HfSn2GeO8 (Cmmm), (100) surface, 9.9 Å film; HISS+SOC; theoretical smallest direct gap 3.627 eV
monoclinic SnHfSe3 (P21/m), nanosheet, 1 layer thick; HSE06; theoretical smallest direct gap 0.947 eV
monoclinic Hf3Zr2S5Se5 (Cm); TASK; theoretical smallest direct gap 1.442 eV
orthorhombic red lead(100) surface (Pbam), d_slab = 10.2 Å; HISS; theoretical smallest direct gap 3.105 eV
orthorhombic K2AuAgO4(010) surface (Amm2), d_slab = 4.3 Å; r2SCAN+D3(BJ)-ATM; theoretical smallest direct gap 1.769 eV
RbSrCl2Br (P4/mbm); PBEsol; theoretical smallest direct gap 4.619 eV
trigonal MgYCuP2(11-20) surface (P3m1), d_slab = 12.0 Å; r2SCAN; theoretical smallest direct gap 1.249 eV
trigonal CdZn3S2Te2(11-20) surface (P3m1), d_slab = 6.2 Å; HSE06; theoretical smallest direct gap 2.723 eV
tetragonal lanthanum niobate(101) surface (I41/a), d_slab = 4.9 Å; HSE06; theoretical smallest direct gap 5.777 eV [expt.: bulk LaNbO4 (monoclinic fergusonite, C2/c): band gap = 4.35 eV (powder, UV-vis diffuse reflectance)]
monoclinic KHfO3(001) surface (C2/c), d_slab = 8.3 Å; HSE06; theoretical smallest direct gap 4.536 eV
monoclinic Pb4SSeTe2(010) surface (Cm), d_slab = 6.6 Å; HSE06; theoretical smallest direct gap 1.107 eV
monoclinic Ca5MgS6(010) surface (C2/m), d_slab = 5.9 Å; HSE06; theoretical smallest direct gap 2.465 eV